Calculated properties

When B2O3 (P31) is measured, the volume is 9.05 Å³/atom (diffraction).
Task: estimate the r2SCAN result for B2O3 (diboron trioxide) [P3121, No. 152].
Answer: volume 21.0 Å^3/atom